WTiO4 (space group P21/c) / DFT (PBE) / cell volume per atom: 11 Å³/atom
β-gallia / SevenNet-l3i5 (machine-learned potential) / cell volume per atom: 11 Å³/atom [measured: volume = 10.44 Å³/atom (273 K, diffraction)]
Li2AgIn2 (space group R3m) / DFT (PBE) / cell volume per atom: 20 Å³/atom
ordered Sn0.375Si0.25Ge0.375 (space group Cm) / DFT (r2SCAN) / cell volume per atom: 26 Å³/atom
gamma-gallium(II) selenide / PBE+D3(BJ) / cell volume per atom: 25 Å³/atom [measured: GaSe (P63/mmc): volume = 24.13 Å³/atom (diffraction)]
Ti2N2O (space group Cc) / MACE-MPA-0 (machine-learned potential) / cell volume per atom: 11 Å³/atom
ordered Cd0.5Zn0.5O (space group R3m) / DFT (PBEsol) / cell volume per atom: 14 Å³/atom
matlockite-type PbFBr / PET-MAD-S 1.6 (machine-learned potential) / cell volume per atom: 23 Å³/atom [measured: volume = 22.10 Å³/atom (diffraction)]